crystal	space group	system	theory	remark	result	observed
CuIrLaCa	No. 38	-	r²SCAN	-	mean atomic volume 23.5 A^3/atom	-
Be4Se3O	P-43m	-	LDA	-	m_h* (harmonic average over directions) 0.456 m_0; G_Hill 69.22 GPa; isotropic Young's modulus in the Voigt–Reuss–Hill (VRH) scheme 169.7 GPa; highest Γ-point phonon frequency of the simulation cell 655.1 cm-1; excess enthalpy over a mechanical mixture of F-43m BeSe and F-43m BeO 257.9 meV/atom; Hill-averaged Poisson ratio 0.226	-
In3GaP4	P-4m2	on the lattice of In3GaAs4	HSE06	-	calculated minimum vertical band gap 0.888 eV	In0.75Ga0.25P (P63mc): band gap = 1.6 eV (nanostructure, 10 K, photoluminescence assigned to band-to-band emission)
ZnCuBa2Ge2	No. 187	-	r²SCAN	-	resistivity ρ at 300 K 40.0 μΩ cm	-
SnPb3STe3	No. 160	+1% uniaxial strain along [0001]	r2SCAN+rVV10	-	elastic strain energy 0.426 meV/atom; uniaxial stress (tension positive) 0.387 GPa	-
Ag4Ge2S4TeSe	Cm	-	HSE06	-	highest Γ-point phonon frequency of the simulation cell 415.5 cm-1; excess enthalpy over a mechanical mixture of Cmc21 Ag2GeS2Se and Cmc21 Ag2GeS2Te 3.037 meV/atom	-
L12 CrPt3	Pm-3m	+0.75% biaxial strain in the (001) plane	PBEsol+DMFT	-	maximum long-time d-shell magnetic moment in the paramagnetic phase 3.550 Bohr magnetons; largest instantaneous d-shell magnetic moment 3.789 Bohr magnetons	-
Ga2In2BAs5	No. 119	-	HISS	-	calculated minimum vertical band gap 0.971 eV	-
SnMgPb3Te5	No. 160	-	r2SCAN+SOC	-	ΔH_f -0.48 eV/atom	-
WTi2	No. 139	+3% biaxial strain in the (001) plane	vdW-DF2	-	mean atomic volume 17.6 A^3/atom	-
VAu5	P2/m	+1.5% biaxial strain in the (001) plane, other dimensions held	HSEsol	-	electronic DOS in a window of about ±0.4 eV centered on the Fermi energy 0.280 states/eV per atom; highest spin moment of any atom 2.661 Bohr magnetons; elastic strain energy 7.387 meV/atom; average of the two in-plane principal stresses (tension taken as positive) 4.529 GPa	-
Bi4SrBa3Cs4	No. 121	-	PBEsol	-	mean atomic volume 51.7 A^3/atom	-
Ni3PtO6	No. 146	-	MVS	doubtful	m_h* (harmonic average over directions) 2.045 m_0	-
Pt2Ir2Sr4C3N	No. 69	-	r²SCAN	-	electronic DOS in a window of about ±0.4 eV centered on the Fermi energy 0.333 states/eV per atom	-
IrLa2CaBa	No. 123	-	HSE06	doubtful: it includes the strain energy of another functional's geometry	ΔH_f -0.36 eV/atom	-
InTl2NaBr4	No. 10	-	PET-MAD-S 1.6 (machine-learned potential)	-	G_Hill 7.31 GPa; isotropic Young's modulus in the Voigt–Reuss–Hill (VRH) scheme 19.52 GPa; Hill-averaged Poisson ratio 0.335; longitudinal wave speed c_L in a polycrystal 2.371 km s⁻¹; v_t (polycrystal) 1.181 km s⁻¹; Debye characteristic temperature from elastic data 121.4 K	-
Co3V2	No. 139	-	MACE-MPA-0 (machine-learned potential)	without LO-TO splitting	highest phonon wavenumber at q = 0 (without LO–TO splitting) 232 cm-1	-
barium hexafluorosilicate	No. 225	+4.5% biaxial strain in the (001) plane	PBEsol	-	mean atomic volume 21.0 A^3/atom	unstrained BaSiF6 (R-3m): volume = 13.08 Å³/atom (diffraction)
BaLiBO3	No. 12	-	PBEsol	-	ΔH_f -2.61 eV/atom	-
GaAu7	No. 225	-	PET-OMat-S (machine-learned potential)	-	longitudinal wave speed c_L in a polycrystal 2.811 km s⁻¹; v_t (polycrystal) 0.661 km s⁻¹; Debye characteristic temperature from elastic data 86.09 K	-
scandium oxide	No. 114	-	PBEsol	-	ε_∞ (isotropic average) 4.036; n_∞ (orientational average) 2.009; Δn (n_e − n_o) -0.001	Sc2O3 (Ia-3): electronic permittivity = 4 (from n squared); Sc2O3 (cubic, Ia-3): refractive index = 1.9943 (at 589 nm)
Mg2Cd3ZnSe6	C222	-	MGGAC	-	effective mass of electrons 0.20 m_0	-
BaSe2	I4/mcm	on the lattice of CaSe2	r²SCAN	-	calculated minimum vertical band gap 1.782 eV	-
ZrGe5Ta2C2	No. 139	-	PET-MAD-S 1.6 (machine-learned potential)	doubtful: the cell and its end members may not have kept one structure	excess enthalpy over a mechanical mixture of Pm-3m Zr3TaC and Pm-3m Ge3TaC -178.8 meV/atom	-
t-zirconia	-	-2% uniaxial strain along [001]	PET-MAD-S 1.6+D3(BJ) (machine-learned potential)	-	isotropic average of the lattice thermal conductivity tensor at 300 K 6.923 W/m-K; κ_L perpendicular to c at 300 K 7.736 W/m-K; c-axis lattice thermal conductivity at 300 K 5.297 W/m-K; lattice thermal conductivity (κ_xx + κ_yy + κ_zz)/3 at 300 K with one isotope per element 6.957 W/m-K	unstrained ZrO2 (P42/nmc): thermal conductivity = 2.3 W/(m K) (TZP ceramic); unstrained ZrO2 (tetragonal (Y-TZP), P42/nmc): thermal conductivity = 3 W/(m K) (ceramic, yttria-stabilised)
CuAl2-type iron digermanide	-	+2.4% biaxial strain in the (110) plane, other dimensions held	SevenNet-0 (machine-learned potential)	without LO-TO splitting	highest phonon wavenumber at q = 0 (without LO–TO splitting) 162 cm-1	-
RuSrP	No. 129	-2.4% biaxial strain in the (001) plane, other dimensions held	PBEsol	-	electronic DOS in a window of about ±0.2 eV centered on the Fermi energy 0.587 states/eV per atom; elastic strain energy 16.74 meV/atom; average of the two in-plane principal stresses (tension taken as positive) -4.956 GPa	-
Al2GaIn3As6	No. 25	-	mBJ	-	calculated band gap 1.27 eV	-
SrBa5S2Se4	No. 12	-	HISS	-	mean atomic volume 34.2 A^3/atom	-
SrLaAgAl	F-43m	-	r2SCAN-L	-	ΔH_f -0.25 eV/atom	-
Ga2LiSc	No. 166	-	PET-MAD-S 1.6 (machine-learned potential)	-	lowest zone-center optical phonon frequency (negative if imaginary) 153.4 cm-1	-
TiV3Mo2Ru2N4	C2	-	r²SCAN	-	electronic DOS in a window of about ±0.4 eV centered on the Fermi energy 0.620 states/eV per atom; highest Γ-point phonon frequency of the simulation cell 694.2 cm-1; excess enthalpy over a mechanical mixture of Imm2 Ti2MoRuN2 and Imm2 V2MoRuN2 8.350 meV/atom	-